## orthorhombic SnMnCu2 (No. 63), biaxially strained by -1.5% in the (100) plane
r2SCAN results
average DOS within approximately ±0.2 eV of the Fermi level: 0.397 states/eV per atom
spin polarisation near the Fermi level: -32.15 %
maximum local spin moment: 3.874 μ_B
strain energy: 4.017 meV/atom
mean in-plane stress (negative in compression): -2.740 GPa
lab value: unstrained SnMnCu2 (Heusler, Fm-3m): ordered moment 4.1 μB (for Mn)

## hexagonal BiGaFe6 (No. 187), ferromagnetic
PBE results
cell length a: 5.444 Å
lattice constant c: 4.290 Å
density: 9.255 g/cm³
average nearest-neighbor distance: 2.544 Å

## trigonal AlBN2 (No. 156), P = 10 GPa
LDA results
theoretical lowest direct band-gap energy E_dir: 4.951 eV

## trigonal ZnMg2O3 (No. 164), +1% uniaxial deformation along [0001]
SevenNet-0 (machine-learned potential) results
mean atomic volume: 9.9 Å³/atom

## orthorhombic Mo2Nb (No. 69)
vdW-DF-cx results
vt (polycrystal): 3.278 km s⁻¹
elastic Debye temperature θD: 432.4 K

## hexagonal HgS (No. 186), biaxially strained by -1.5% in the (10-10) plane
PBEsol results
mean atomic volume: 25.2 Å³/atom
lab value: unstrained HgS (F-43m): volume 25.05 Å³/atom (diffraction)

## tetragonal CoRuSi2 (No. 123)
PBE results
remark: without LO-TO splitting
maximum zone-center phonon frequency (no LO-TO splitting): 448 cm-1

## monoclinic As2Sb2SeTe5 (No. 8)
PBE+D3(BJ) results
density: 6.541 g/cm³
average nearest-neighbor distance: 2.754 Å
cell length a: 14.70 Å
cell parameter along the b axis: 4.093 Å
lattice constant c: 9.408 Å
β (conventional cell): 95.07 deg

## orthorhombic AgLiF2 (No. 31)
PBE+D3(BJ) results
remark: doubtful: it includes the strain energy of another functional's geometry
energy relative to the I-42d phase: -8.33 meV/atom

## orthorhombic AlLiBr4 (No. 65)
PBE+D3(BJ) results
remark: without LO-TO splitting
maximum zone-center phonon frequency (no LO-TO splitting): 356 cm-1

## monoclinic In4NPAs2 (No. 8)
PET-OMAD-S (machine-learned potential) results
mean atomic volume: 23.9 Å³/atom

## monoclinic Co4V2TiZrSi4 (No. 6), biaxially strained by +2% in the (001) plane
r2SCAN results
mean atomic volume: 13.1 Å³/atom

## cubic SnNiRhMn (No. 216), biaxially strained by +3% in the (111) plane
PET-OMat-S (machine-learned potential) results
strain energy: 22.46 meV/atom
mean in-plane stress (negative in compression): 7.802 GPa

## tetragonal TaTiBa2O6 (No. 123), biaxially strained by +1% in the (001) plane
MACE-MPA-0 (machine-learned potential) results
mean atomic volume: 14.0 Å³/atom

## monoclinic Al2Zn2InScO8 (No. 6), P = 3 GPa
r2SCAN results
effective mass of electrons: 0.34 m_0

## Pt3NiSi4 (P21/m), +1.2% shear strain between [100] and [010]
PET-OMat-S (machine-learned potential) results
strain energy: 0.352 meV/atom
shear stress: 0.661 GPa

## hexagonal CrWSb2 (No. 187)
PBEsol results
remark: not the ground state
magnetic moment: 0.68 μB/atom

## rutile TiO2 (No. 136), biaxially strained by -2% in the (001) plane
PBEsol results
remark: doubtful
effective mass of electrons: 0.84 m_0
lab value: unstrained TiO2 (anatase, I41/amd): electron mass 1 m_e (approximate)

## RbOs2S6 (Fd-3m)
PET-OMat-S (machine-learned potential) results
minimum optical phonon frequency ω_min at the Γ point (imaginary modes negative): -125.7 cm-1

## wurtzite CdTe (P63mc), +2% biaxial strain in the (0001) plane
HSE06@PBE results
theoretical lowest direct band-gap energy E_dir: 1.173 eV
lab value: CdTe (P63mc): band gap 1.47 eV (film, UV-Vis absorption)

## trigonal TaNbSeTe3 (No. 156)
LDA results
remark: doubtful: it includes the strain energy of another functional's geometry
formation energy per atom: -0.49 eV atom⁻¹

## cubic Co2VGe (No. 225)
r2SCAN results
magnetic moment: 0.75 μB/atom

## trigonal ordered In0.5Al0.5N (No. 156)
GW (G0W0 from PBE) results
theoretical band gap Eg: 1.74 eV
lab value: In0.5Al0.5N (alloy, wurtzite, P63mc): optical gap 2.56 eV (film, sputtered on sapphire, degenerate n-type 10^20-10^21 cm-3, Burstein-Moss shifted)

## MoSSe, 2D sheet
PBE results
remark: doubtful
ionization energy: 5.28 eV